{"compound": "CoNiSi4", "space_group": "R-3m", "method": "MS2", "density of states within about 0.4 eV of the Fermi level [states/eV per atom]": 0.186}
{"compound": "ordered Sn0.375Si0.625", "space_group": "Pm", "method": "B3LYP", "computed band gap [eV]": 1.35}
{"compound": "SrCaSnZrO6", "space_group": "F-43m", "method": "MACE-MPA-0 (machine-learned potential)", "volume [Å³ per atom]": 14.1}
{"compound": "SrSnO3", "space_group": "Pm-3m", "system": "at 10 GPa", "experiment": "SrSnO3 (perovskite, Pnma) at ambient pressure: optical gap = 4.06 eV", "method": "HSE06@PBE", "computed band gap [eV]": 3.97}
{"compound": "SnSi5Ge6", "space_group": "Pmm2", "system": "-0.75% [010] uniaxial strain", "method": "DFT (PBEsol)", "energy relative to the unstrained cell [meV/atom]": 0.513, "uniaxial stress, positive in tension [GPa]": -0.975}
{"compound": "lead germanide (PbGe4)", "space_group": "I-4m2", "system": "(001)-plane biaxial strain: +1.2%", "method": "DFT (PBEsol)", "strain normal to the (001) plane [%]": -1.110}
{"compound": "europium tin nitride (EuSnN2)", "space_group": "P3m1", "method": "DFT (PBEsol)", "formation energy [eV per atom]": -0.47}
{"compound": "hexagonal Ag2O", "space_group": "P-3m1", "system": "(0001)-plane biaxial strain: +4.5%", "experiment": "unstrained Ag2O (Pn-3m): volume = 17.50 Å³/atom (diffraction)", "method": "DFT (LDA)", "volume [Å³ per atom]": 13.8}
{"compound": "strontium lead titanium oxide (SrPbTi2O6)", "space_group": "I4mm", "system": "-1.5% [001] uniaxial strain", "experiment": "Pb0.5Sr0.5TiO3 (alloy): optical gap = 3.55 eV (film)", "method": "HSE03", "computed band gap [eV]": 2.97}
{"compound": "tin silicide (SnSi2)", "space_group": "P6/mmm", "method": "DFT (PBE)", "density [g/cm³]": 4.775, "mean distance to the nearest neighbour [Å]": 2.675, "lattice constant a [Å]": 4.237, "lattice constant c [Å]": 3.911, "shortest distance from Sn to another atom [Å]": 3.132}
{"compound": "Pb3Se2Te", "space_group": "P-3m1", "system": "(0001)-plane biaxial strain: +1.5%", "method": "PW91", "volume [Å³ per atom]": 32.1}
{"compound": "scandium manganese iron oxide (Sc2Mn2Fe2O9)", "space_group": "P2_1/c", "method": "PBE+U", "lattice constant a [Å]": 6.454, "lattice constant b [Å]": 8.512, "lattice constant c [Å]": 6.588, "β of the conventional cell [°]": 90.20}
{"compound": "MoAl2", "space_group": "P4/mmm", "system": "+1.5% biaxial strain in the (001) plane, other dimensions held", "experiment": "unstrained MoAl2 (phase not stated): band gap = 0 eV (metallic, no gap)", "method": "DFT (r2SCAN)", "computed band gap [eV]": 0.00}
{"compound": "ordered Si0.5Ge0.5", "space_group": "R-3m", "system": "(11-20)-plane biaxial strain: -1.5%", "experiment": "Si0.5Ge0.5 (diamond-type random alloy, Fd-3m): highest zone-centre phonon = 490 cm⁻¹ (film, 300 K, Raman scattering)", "method": "MACE-MPA-0 (machine-learned potential)", "remark": "without LO-TO splitting", "highest zone-center phonon [cm⁻¹]": 421}
{"compound": "ordered Ge0.125Si0.875", "space_group": "Pmm2", "system": "at 2 GPa", "method": "DFT (r2SCAN)", "volume [Å³ per atom]": 20.0}
{"compound": "hcp Ni", "experiment": "Ni (phase not stated): bulk modulus = 183.6 GPa (single crystal, 300 K, cubic, derived from single-crystal elastic constants)", "method": "SevenNet-0 (machine-learned potential)", "bulk modulus [GPa]": 216}
{"compound": "epsilon-Ti2N", "space_group": "P4_2/mnm", "system": "+3% [100] uniaxial strain", "method": "DFT (PBE)", "remark": "without LO-TO splitting", "highest zone-center phonon [cm⁻¹]": 623}
{"compound": "iron nickel chloride (FeNiCl4)", "space_group": "C2/m", "method": "rev-vdW-DF2", "magnetic moment [μB per atom]": 1.00}
{"compound": "Ti2CTe2", "space_group": "I4/mmm", "system": "same cell size and shape as Hf2CTe2", "method": "DFT (PBE)", "magnetic moment [μB per atom]": 0.04}
{"compound": "Ba2SrSn3O9", "space_group": "P4/mmm", "system": "-1.5% biaxial strain in the (001) plane", "method": "rigid-ion Morse (force field)", "energy relative to the unstrained cell [meV/atom]": 6.256, "mean in-plane stress, positive in tension [GPa]": -4.959}
{"compound": "CaCdSi2O6", "space_group": "C2/c", "method": "DFT (PBEsol)", "static dielectric constant": 9.7}
{"compound": "scandium copper aluminum oxide (ScCu2AlO4)", "space_group": "C2/m", "method": "DFT (PBEsol)", "mean distance from the Al site to its 6 nearest neighbours [Å]": 1.942}
{"compound": "Si7C", "space_group": "P3m1", "system": "+0.8% [11-20] uniaxial strain", "method": "GFN1-xTB (tight binding)", "volume [Å³ per atom]": 19.3}
{"compound": "CdZn2O3", "space_group": "Cm", "system": "+3% uniaxial strain along [100]", "method": "PBE+D3", "computed band gap [eV]": 0.33}
{"compound": "KYZr2O6", "space_group": "P4/mmm", "method": "DFT (PBE)", "remark": "doubtful", "hole mass (harmonic mean over directions) [m_e]": 1.329}
{"compound": "GeBi2Sb2Se7", "space_group": "P3m1", "system": "+1% biaxial strain in the (0001) plane", "method": "rVV10", "strain normal to the (0001) plane [%]": -1.073}
{"compound": "In2Ga2S3Se", "space_group": "P3m1", "system": "(0001)-plane biaxial strain: +1%", "method": "PET-MAD-S 1.6+D3(BJ) (machine-learned potential)", "energy relative to the unstrained cell [meV/atom]": 1.714, "mean in-plane stress, positive in tension [GPa]": 1.103}
{"compound": "YGe2SbTe5", "space_group": "P3m1", "method": "HSE06@PBE", "computed band gap [eV]": 0.75}
{"compound": "yttrium scandium aluminum nitride (Y6ScAlN8)", "space_group": "R-3m", "method": "PET-OMAD-S (machine-learned potential)", "formation energy [eV per atom]": -1.75}
{"compound": "titanium indium oxide (TiInO3)", "space_group": "R3c", "method": "DFT (PBEsol)", "density of states within about 0.2 eV of the Fermi level [states/eV per atom]": 0.552}
{"compound": "C", "space_group": "Fd-3m", "system": "+1% biaxial (111) strain at constant perpendicular cell length", "experiment": "unstrained C (diamond, Fd-3m): band gap = 5.45 eV (298 K)", "method": "HSE06@PBE", "computed band gap [eV]": 5.20}
{"compound": "Ti2SSe2Te", "space_group": "P3m1", "method": "rVV10", "shear modulus (Hill average) [GPa]": 14.15, "Young's modulus (Hill average) [GPa]": 37.66, "elastic constant C11 [GPa]": 97.87, "elastic constant C12 [GPa]": 43.58, "elastic constant C13 [GPa]": 13.86, "elastic constant C33 [GPa]": 40.38}